Computed values

At the WC level, TaZnGa2 (P4/mmm) (on the lattice of TaZnAl2) (remark: doubtful) shows a mean Fermi velocity of 6.107 10⁵ m/s.
At the WC level, Ti (titanium) (P6/mmm) (+1% uniaxial strain along [0001], other dimensions held) shows a mean Fermi velocity of 2.204 10⁵ m/s.
According to LDA, Ti₂MoPt (P4/mmm) (remark: doubtful) has a mean Fermi velocity of 3.120 10⁵ m/s.
At the LDA level, CsCl-type IrAl (+1.5% biaxial strain in the (111) plane, other dimensions held) (remark: doubtful) shows a mean Fermi velocity of 3.966 10⁵ m/s.
According to MS-PBEl, hcp ruthenium (remark: doubtful) has a mean Fermi velocity of 6.709 10⁵ m/s.
According to r2SCAN, InBi₂ (P6/mmm) (+1.6% uniaxial strain along [1-100], other dimensions held) (remark: doubtful) has a mean Fermi velocity of 10.64 10⁵ m/s.
According to PBEsol+SOC, L12 Ni3Sn (Pm-3m) has a mean Fermi velocity of 1.438 10⁵ m/s.
At the BEEF-vdW level, AuAg (Pm-3m) (remark: doubtful) shows a mean Fermi velocity of 11.79 10⁵ m/s.
According to MVS, La₂CoAg (P4/mmm) (remark: doubtful) has a mean Fermi velocity of 3.722 10⁵ m/s.
According to r2SCAN-L, Y₂IrZn (P4/mmm) (remark: doubtful) has a mean Fermi velocity of 5.311 10⁵ m/s.
At the PBEsol level, L12 Fe₃Pt (Pm3̄m) (spins 120° order) shows a mean Fermi velocity of 1.185 10⁵ m/s and a largest spin moment on one atom of 2.089 μB. In experiments on Fe3Pt (Pm-3m), the ordered moment is 2.7 μB (for Fe).
According to WC, Ti₃Sn (Pm3̄m) (-2.4% biaxial strain in the (110) plane) (remark: doubtful) has a mean Fermi velocity of 1.888 10⁵ m/s.
At the revTPSS level, SnSb₃ (I4/mmm) (remark: doubtful) shows a mean Fermi velocity of 9.059 10⁵ m/s.
According to r2SCAN, TiN (titanium nitride) (P6₃/mmc) (at 1.5 GPa) (remark: doubtful) has a mean Fermi velocity of 3.715 10⁵ m/s.
At the LDA level, InSnSb (I4mm) (on the lattice of InSnBi) (remark: doubtful) shows a mean Fermi velocity of 9.673 10⁵ m/s.
At the r2SCAN level, GdSn (Pm-3m) (on the lattice of LaSn) shows a mean Fermi velocity of 4.332 10⁵ m/s, a spin polarisation near the Fermi level of 46.36 % and a largest spin moment on one atom of 6.950 μB.